Calculated properties

Cu2Sn [Fm-3m]
functional: PET-OMat-S (machine-learned potential)
V/N: 18.5 Å³ per atom

rock-salt CdS
functional: hybrid DFT (HSE06)
V/N: 20.3 Å³ per atom
measured: CdS (F-43m): volume 24.81 Å³/atom (diffraction)